formula; space group; method; result; experiment
SnCu4Mn; F-43m, No. 216; r²SCAN; largest spin magnetic moment in an atom-centered sphere 4.25 μB; ordered moment = 4.7 μB (for Mn, at 22 K, by neutron diffraction)
Ta3SiN; Cmcm; r²SCAN; DOS at EF 0.33 per eV per atom; -